DFT results

BaIrTe3 [No. 15]; r2SCAN; net magnetization 0.00 μB per atom
magnesium thioaluminate [No. 166]; r2SCANh; calculated electronic band gap 3.09 eV; vs lab value: MgAl2S4 (Pnma): optical gap 4.33 eV (at 13 K, by optical absorption, on a single crystal)
Li2MgAs2 [No. 8]; r2SCAN+rVV10; ΔHf -0.68 eV atom⁻¹
Cs4TeS [I-4m2]; r2SCAN+rVV10; net magnetization 0.00 μB per atom
potassium ferrite [No. 122]; r2SCAN+U; max. atomic moment 3.69 μ_B; Js 0.00 T; energy advantage of parallel spin alignment over the best alternative arrangement -305 meV per magnetic atom; vs lab value: KFeO2 (Pbca): ordered moment 3.91 μB (for Fe, neutron powder diffraction)
MnFe8 [No. 139]; r2SCAN; mean atomic volume 11.9 Å^3/atom
MnFeO3 [No. 73]; r2SCAN+U; crystal density 5.00 g cm⁻³; energy relative to the most stable decomposition products 17 meV per atom; vs lab value: MnFeO3 (bixbyite, Ia-3): density 4.945 g/cm³
Mn2Ga6P [No. 35]; r2SCAN; ΔHf -0.17 eV atom⁻¹